DFT results

## InAlPAs in #25
GW (G0W0 from LDA) results
calculated lowest direct bandgap: 1.222 eV

## VPtNi in Pmmm, -1.5% biaxial strain in the (001) plane
GGA-PBEsol results
a: 2.617 Å
unit-cell edge length b: 3.537 Å
unit-cell edge length c: 8.066 Å
mass per unit volume: 13.55 g/cc
nearest-neighbor distance averaged over all atoms: 2.537 Å
minimum distance from Ni to its nearest neighbors: 2.437 Å

## FeCoPdNi in #47
r²SCAN results
mean density of states in a window of roughly ±0.2 eV centred on EF: 0.445 states/eV per atom
mean Fermi velocity ⟨vF⟩: 4.802 10⁵ m/s
spin polarization around the Fermi energy: -37.30 %
maximum local spin moment: 3.112 Bohr magnetons

## RuSi in Fm-3m, at 4.5 GPa
GGA-PBE results
mean atomic volume: 14 Å3/atom

## Sr2RuSnO6 in P4/mmm, at 4 GPa
SCAN results
remark: not the ground state; doubtful
total magnetic moment per atom: 0.2 Bohr magnetons per atom

## PbSi3Ge4 in #6
GGA-PBE results
mean atomic volume: 24 Å3/atom

## Y7AlN8 in #8
HSE results
calculated band gap Eg: 2.2 eV

## CrSn2 in P6422
HSE results
remark: not the ground state
maximum local spin moment: 3.975 Bohr magnetons

## rutile TiO2 in P42/mnm, -3% biaxial strain in the (110) plane
DFT-LDA results
calculated band gap Eg: 1.8 eV
experiment: unstrained TiO2 (rutile, P42/mnm): band gap 3.1 eV (bulk)

## Ag4SSe in #38
GGA-PBE results
remark: without LO-TO splitting
ω_max(Γ): 295 1/cm

## BaZr3O6 in #155, at 5 GPa
GGA-PBEsol results
volume change: -3.175 %

## Ir5PdGe2Si in Amm2
r²SCAN results
remark: doubtful: it includes the strain energy of another functional's geometry
ΔEf: -0.2 eV/atom

## cubic K2TeBr6 in #225
r²SCAN results
calculated band gap Eg: 2.1 eV
experiment: K2TeBr6 (P21/c): optical gap 2.17 eV (optical)

## ScCuMn2S4 in #123
PET-OMat-S (machine-learned potential) results
mean atomic volume: 16 Å3/atom

## CdInS2Br in #12
r2SCAN+D3(BJ) results
effective mass of electrons: 0.48 mₑ

## B2 AlRu in Pm-3m
rSCAN results
mean density of states in a window of roughly ±0.2 eV centred on EF: 0.783 states/eV per atom
mean Fermi velocity ⟨vF⟩: 5.650 10⁵ m/s

## GeSiO4 in #65, at 3 GPa
r²SCAN results
effective mass of electrons: 0.37 mₑ

## hcp Ir in P63/mmc, at 20 GPa
GGA-PBEsol results
mean density of states in a window of roughly ±0.2 eV centred on EF: 1.052 states/eV per atom

## CaSrTi2O6 in #123, at 6 GPa
GLLB-SC results
remark: doubtful
direction-averaged hole mass mh (harmonic mean): 1.468 mₑ

## BeCd2HgTe4 in #6
PBE0@PBE results
calculated lowest direct bandgap: 1.966 eV

## MgCd2ZnS4 in #156, -3.6% uniaxial strain along [11-20]
GW (G0W0 from PBE) results
calculated band gap Eg: 2.5 eV

## TaVNb2S8, sheet
GGA-PBE results
a: 6.717 Å
unit-cell edge length b: 11.64 Å
nearest-neighbor distance averaged over all atoms: 2.435 Å
z_max − z_min of the atomic positions: 3.094 Å
minimum distance from S to its nearest neighbors: 2.407 Å
first-shell S bond distance (max.): 2.486 Å

## rutile GeO2 in P42/mnm, at 9 GPa
HSE06@PBE results
calculated lowest direct bandgap: 3.917 eV
experiment: GeO2 (rutile, P42/mnm) at ambient pressure: band gap 4.68 eV

## Sn2SSe3 in P3m1, on the lattice of Pt2SSe3
PBE+D3(BJ) results
nearest-neighbor distance averaged over all atoms: 2.606 Å
Sn-site bond length averaged over the 6 nearest neighbours: 2.613 Å

## TiSSe in #156
r²SCAN results
remark: doubtful: it includes the strain energy of another functional's geometry
ΔEf: -1.4 eV/atom

## Cu4Ga2O7 in #194
PBE+D4+U results
mean density of states in a window of roughly ±0.4 eV centred on EF: 0.435 states/eV per atom
spin polarization around the Fermi energy: -80.61 %
maximum local spin moment: 0.556 Bohr magnetons

## GeBiSbTe4, atomically thin sheet, +3% uniaxial strain along a shortest lattice vector, other dimensions held
GGA-PBEsol results
E_strained − E_unstrained: 5.192 meV/atom
uniaxial stress as force per unit width (positive for tension): 2.495 N/m

## anti-CdCl2-type Cs2O, +1.2% biaxial strain in the (0001) plane
HSE06@PBE results
calculated band gap Eg: 2.3 eV
experiment: unstrained Cs2O (R-3m): band gap 2.0 eV (approximate)

## PbGeSi2O8 in #143
MACE-MPA-0 (machine-learned potential) results
lowest zone-center optical phonon frequency (negative if imaginary): -87.48 1/cm

## TiSiN2O in #4, +4.5% biaxial strain in the (001) plane
DFT-LDA results
calculated band gap Eg: 2.3 eV

## YAlO3 in #155
HSE06@PBE results
calculated band gap Eg: 6.2 eV

## SnWS2Se2 in #156
PBE+D3(BJ) results
mass per unit volume: 6.985 g/cc
nearest-neighbor distance averaged over all atoms: 2.551 Å
a: 3.422 Å
unit-cell edge length c: 12.30 Å
W-site bond length averaged over the 6 nearest neighbours: 2.518 Å